Computed values

According to DFT (r2SCAN), AgCNS (space group C2/c) (-1.5% (100) biaxial strain, out-of-plane dimension fixed) has a mh* (harmonic average over directions) of 1.246 m₀, a strain-induced change in total energy of 1.814 meV per atom and an average in-plane normal stress (+ tensile, − compressive) of -0.867 GPa.

At the MACE-MPA-0 (machine-learned potential) level, Mg3Hg2Se3Te2 (space group Cm) shows a bulk modulus K of 37 GPa.

At the DFT-PBEsol level, Co2FeZr2 (space group Immm) shows a net magnetization of 0.52 μB per atom.

At the TM level, HgCd2MgS4 (space group P3m1) shows an E_f of -0.70 eV/atom.

At the PET-OMat-S (machine-learned potential) level, Rh3TiZr2 (space group Immm) ([001] axis strained by +4.5%, remaining dimensions unchanged) shows a strain-induced change in total energy of 23.64 meV per atom and a uniaxial stress σ (positive in tension) of 9.180 GPa.

At the MACE-MPA-0 (machine-learned potential) level, Bi2Ba2O7 (space group Imma) shows a Hill shear modulus of 44.33 GPa, a VRH Young's modulus of 112.3 GPa, a VRH Poisson's ratio of 0.267, a longitudinal acoustic velocity (polycrystalline average) of 4.454 km s⁻¹, an isotropic aggregate VS of 2.512 km s⁻¹ and a Debye temperature from elastic constants of 321.7 K.

At the hybrid DFT (HSE06) level, Ni7Rh (space group Fm-3m) shows a volume of 11.7 Å³/atom.

According to rVV10, C4H5IN2O (space group P-1) (P = 8 GPa) has an electron effective mass m* of 2.09 m₀.

According to DFT (r2SCAN), MnPt3Ni4 (space group P4/mmm) (remark: not the ground state) has a theoretical band-gap energy of 0.00 eV.

According to DFT (r2SCAN), InAgIrMg (space group P-42m) has a theoretical density of 10.69 g/cm³, a mean nearest-neighbour (NN) spacing of 2.785 Å, a lattice parameter along the a axis of 6.242 Å and a unit-cell edge length c of 7.006 Å.

At the PET-OMat-S (machine-learned potential) level, Bi2ScHf3 (space group P-4m2) shows a lowest q = 0 optical phonon frequency ν_opt (minus sign if imaginary) of 35.52 1/cm.

At the PET-OMat-S (machine-learned potential) level, HfIr5Sn4 (space group P4/mmm) shows a lowest q = 0 optical phonon frequency ν_opt (minus sign if imaginary) of 13.19 1/cm.

At the WC level, Bi6OsO12 (space group R-3) shows a near-Fermi-level density of states (DOS, window half-width ≈ 0.4 eV) of 0.316 states/eV per atom.

According to r2SCAN+D3(BJ), MgIn2SnN4 (space group I-42m) (remark: doubtful: it includes the strain energy of another functional's geometry) has an E_f of -0.33 eV/atom.

At the hybrid DFT (HSE06) level, Bi2Al3AgSe2 (space group P-4m2) shows an E_f of -0.33 eV/atom.

According to DFT (r2SCAN), Cu2Pd3W (space group P4/mmm) (-1% isotropic strain within the (001) plane) has a lattice parameter along the a axis of 2.747 Å, a unit-cell edge length c of 10.96 Å, a theoretical density of 12.66 g/cm³, a mean nearest-neighbour (NN) spacing of 2.642 Å, a shortest Pd nearest-neighbour distance of 2.601 Å and a longest Pd–neighbour distance in the first coordination sphere of 2.747 Å.

According to PET-OMat-S (machine-learned potential), Al3Fe4Mn (space group P4/mmm) (under uniaxial strain of +2% in the [001] direction) has a strain-induced change in total energy of 1.980 meV per atom and a uniaxial stress σ (positive in tension) of 2.706 GPa.

According to WC, In3Pt2 (space group P-3m1) (under uniaxial strain of -1.5% in the [0001] direction) has a near-Fermi-level density of states (DOS, window half-width ≈ 0.2 eV) of 0.254 states/eV per atom.

At the LDA+SOC level, Cr2NbZrGe2 (space group P4mm) shows a net magnetization of 0.10 μB per atom.

According to hybrid DFT (HSE06), Y2GaAl (space group P4/mmm) has a near-Fermi-level density of states (DOS, window half-width ≈ 0.2 eV) of 0.262 states/eV per atom and a Fermi-surface average of vF of 6.986 10⁵ m/s.

At the SevenNet-l3i5 (machine-learned potential) level, ScYLi2Te4 (space group Imma) shows a Hill shear modulus of 15.36 GPa, a VRH Young's modulus of 40.35 GPa, a largest normal-mode wavenumber at the simulation cell's Brillouin-zone center of 235.7 1/cm, an E − E(P2/m ordering) of -0.436 meV per atom, a VRH Poisson's ratio of 0.314 and a longitudinal acoustic velocity (polycrystalline average) of 3.372 km s⁻¹.

At the r2SCAN-L level, PbGe3Te4 (space group Pm) (remark: doubtful: the cells may differ in a second way, such as a distortion that only some of them made, so their differences needn't come from the stated change) shows an absorption edge at α = 10 μm⁻¹ of 1.150 eV, a R at 589 nm of 56.33 %, an index of refraction n for 589 nm light of 5.195, a k (589 nm) of 3.034, an index of refraction n for 193 nm light of 0.810 and a k (193 nm) of 1.609.

According to DFT (r2SCAN), SnAgRhZr (space group F-43m) has a volume of 18.1 Å³/atom.

At the hybrid DFT (HSE06) level, AlCu2Ti3 (space group P4/mmm) (remark: without LO-TO splitting) shows a top zone-centre optical mode of 320 1/cm.

According to DFT-PBEsol, AgZrGe (space group I4/mmm) has an E_f of -0.56 eV/atom.

According to DFT (r2SCAN), AlCoCu (space group P-62m) (remark: doubtful) has an E_f of -0.09 eV/atom.

According to DFT (LDA), Sn2SeTe (space group Pmn21) (remark: doubtful: the gap is so narrow that the bands may be crossed or inverted) has a theoretical band-gap energy of 0.09 eV.

At the BEEF-vdW level, Cu2BeSiSe4 (space group Pmm2) shows a volume of 20.8 Å³/atom.

At the DFT-PBEsol level, Y4SiO8 (space group C2/m) (at 6 GPa) shows an electron effective mass m* of 0.59 m₀.

In experiments on unstrained AlAs (F-43m), the volume is 22.67 Å³/atom (diffraction). At the DFT (r2SCAN) level, NiAs-type AlAs (space group P63/mmc) (-2% uniaxial strain along [0001]) shows a volume of 17.9 Å³/atom.

According to HSE12s, Bi3Hg4K (space group P4/mmm) has a theoretical band-gap energy of 0.00 eV.

At the DFT (r2SCAN) level, Hf2W7 (space group P-3m1) shows a lattice parameter along the a axis of 4.563 Å, a unit-cell edge length c of 8.366 Å, a theoretical density of 18.09 g/cm³ and a mean nearest-neighbour (NN) spacing of 2.725 Å.